Simulation summary

- Ba3GeS5 (Pnma): revPBE lattice constant a 12.370 Å, lattice constant b 9.668 Å, lattice constant c 8.883 Å [observed: a = 12.053, b = 9.55, c = 8.598 Å (296 K, diffraction, on the paper's own axes)]
- BaEr2ZnO5 (Pnma): HSE06+D3 (remark: 4f levels left out) calculated least direct gap 4.75 eV
- rock-salt BaO (Fm-3m): BLYP energy of formation -2.66 eV per atom [observed: formation enthalpy -548 kJ/mol (298.15 K)]
- alabandite (manganese sulfide), at the r2SCAN geometry: LC-ωPBE calculated least direct gap 8.42 eV
- defect chalcopyrite HgIn₂Te₄: AM05 calculated least direct gap 0.56 eV [observed: band gap 0.86 eV (defect chalcopyrite, 298 K, structure assignment uncertain)]
- YB₆ (yttrium hexaboride) (Pm-3m): RPBE lattice constant a 4.125 Å [observed: a = 4.102 Å (polycrystal)]
- SrB₆ (strontium hexaboride) (Pm-3m): r²SCAN+rVV10 energy of formation -0.53 eV per atom [observed: formation enthalpy -50.4 kcal/mol (298 K)]
- chalcopyrite zinc germanium arsenide: r²SCAN longitudinal speed of sound 4.93 km/s
- wurtz-kesterite Li₂ZnSnSe₄, at the r2SCAN geometry: DD-RSH-CAM with spin-orbit coupling calculated least direct gap 3.14 eV [observed: band gap 2.0 eV (monoclinic)]
- Ti3SiC2 (P63/mmc): rev-vdW-DF2 volume 11.9 Å³ per atom [observed: volume 11.96 Å³/atom (diffraction)]
- SiS2-type beryllium chloride: BEEF-vdW lattice constant a 5.467 Å, lattice constant b 10.208 Å, lattice constant c 5.275 Å [observed: a = 5.285, b = 9.807, c = 5.227 Å (diffraction, on the paper's own axes)]
- chalcopyrite copper gallium telluride (I-42d): MS2 energy of formation -0.24 eV per atom [observed: formation enthalpy -168.2 kJ/mol]
- Cr₂(SO₄)₃ (chromium(III) sulfate) (R-3): BLYP volume 13.3 Å³ per atom [observed: volume 12.30 Å³/atom (diffraction)]
- NaI (sodium iodide) (Fm-3m): rev-vdW-DF2 volume 33.4 Å³ per atom [observed: volume 33.90 Å³/atom (diffraction)]
- perovskite neodymium scandate: HSEsol (remark: 4f levels left out) calculated least direct gap 6.17 eV [observed: NdScO3 (Pnma): band gap 5.52 eV (film, ellipsometry)]
- Nb₃Br₈ (triniobium octabromide) (R-3m): GGA-PBEsol lattice constant a 7.027 Å, lattice constant c 39.566 Å [observed: a = 7.08, c = 38.975 Å (β)]